Computed values

Task: estimate the DFT-PBE result for RuFeAl₂ (space group P4/mmm) (2 GPa).
Answer: unit cell dimension a 2.945 Å, length of lattice vector c 5.864 Å, D_calc 6.884 g/cm³, mean NN distance 2.535 Å, shortest Fe–X distance (X in the first shell) 2.522 Å and longest center-to-vertex distance in the Fe coordination polyhedron 2.522 Å

Q: What does DFT-PBEsol give for Cs₂Ge₂Cl₃Br₃ (space group Cm) (ε_biax = +2.4% in the (001) plane, all other strains zero)?
A: The theoretical minimum direct energy gap is 0.535 eV.

Q: What does DFT-r2SCAN give for RbCdCl3 (space group P63mc) (remark: doubtful)?
A: The directional harmonic mean hole mass ⟨1/mh*⟩⁻¹ is 1.225 m₀.

Task: estimate the DFT-PBE result for YAl₃N₄ (space group Cmmm).
Answer: directional harmonic mean hole mass ⟨1/mh*⟩⁻¹ 0.457 m₀

Q: What does SevenNet-l3i5+D3(BJ) (machine-learned potential) give for AlAsO₄ (space group P3₁21) (+4.5% equibiaxial strain in (0001))?
A: The V/N is 14.6 Å³ per atom.
Measurements on unstrained AlAsO4 (P3121) find a volume of 13.68 Å³/atom (diffraction).

Task: estimate the SevenNet-0 (machine-learned potential) result for Mg₆ZnSn (space group P4/mmm).
Answer: E_form -0.07 eV per atom

Q: What does DFT-PBE give for loellingite FeAs₂ (remark: doubtful: the gap is so narrow that the bands may be inverted)?
A: The electron effective mass m* is 1.37 m₀.

Task: estimate the GFN1-xTB (tight binding) result for Al₆PAs₅ (space group P3m1).
Answer: compression modulus 68 GPa

Q: What does PET-OMat-S (machine-learned potential) give for hcp Re (under uniaxial strain of +0.8% in the [11̄00] direction) (remark: without LO-TO splitting)?
A: The ω_max(Γ) is 114 cm-1.

Q: What does DFT-r2SCAN give for Ga₆AlSb₇ (space group Imm2) (-0.5% equibiaxial strain in (001))?
A: The E_strained − E_unstrained is 0.468 meV/atom and the average in-plane stress (tensile positive) is -0.470 GPa.

Q: What does PBEsol+D3(BJ) give for Li₆NCl₃ (space group I4/m) (keeping the Li₆NBr₃ lattice)?
A: The electron effective mass m* is 0.40 m₀.

Q: What does SevenNet-0 (machine-learned potential) give for GaInN2 (space group C2/m)?
A: The V/N is 11.6 Å³ per atom.